First-principles data

1. ordered Sn0.125Si0.875C [R3m]: DFT-PBE (remark: doubtful: the gap is so narrow that the bands may be inverted) hole mass (harmonic mean over directions) 0.615 m_e
2. GaAlTe2, sheet, -0.8% biaxial strain in its plane: PBEsol+SOC (remark: doubtful) ionization potential 5.13 eV
3. Rh3Li [Imm2], (100) plane strained biaxially by +1.6%: DFT-PBE (remark: doubtful) energy relative to the unstrained cell 7.191 meV/atom
4. Heusler TiFe2Sn [Fm-3m]: DFT-PBEsol lattice constant a 5.968 Å, density 8.696 g/cm³, mean distance to the nearest neighbour 2.584 Å, shortest distance from Sn to its first shell of neighbours 2.584 Å, longest distance from Sn to its first shell of neighbours 2.584 Å [experimental value: a = 6.062 Å (polycrystal, 95.68% dense, 295 K, powder X-ray diffraction)]
5. B2 RuNb: DFT-PBE density of states within about 0.2 eV of the Fermi level 1.625 states/eV per atom, mean Fermi velocity 3.035 10⁵ m/s
6. NbO (niobium(II) oxide) [Pm-3m], (001) plane strained biaxially by +2%: DFT-PBE (remark: without LO-TO splitting) top optical phonon 499 cm⁻¹
7. V3LiRb2F12 [R-3m]: PBE+U largest spin moment on one atom 1.900 μB
8. CuPt-type In0.5Ga0.5As, (0001) plane strained biaxially by -1.5%: DFT-PBE lattice constant a 4.160 Å, lattice constant c 20.90 Å, density 5.318 g/cm³, mean distance to the nearest neighbour 2.525 Å, shortest distance from In to its first shell of neighbours 2.608 Å, longest distance from In to its first shell of neighbours 2.673 Å